α-RbAlF4 (P4/mbm): calculated and measured properties

Volume. Measurements give 13.84 Å³/atom (diffraction), 13.75 Å³/atom (diffraction) and 13.74 Å³/atom (diffraction). Calculations give 13.72 Å³/atom with PET-MAD-S 1.6 (machine-learned potential), 12.92 Å³/atom with LDA, 14.08 Å³/atom with HSE06 and 14.59 Å³/atom with PBE.

Lattice constant a. Measurements give 5.138 Å (diffraction), 5.123 Å (diffraction) and 5.125 Å (diffraction). Calculations give 5.215 Å with PBE.

Lattice constant c. Measurements give 6.282 Å (diffraction), 6.291 Å (diffraction) and 6.283 Å (diffraction). Calculations give 6.415 Å with PBE.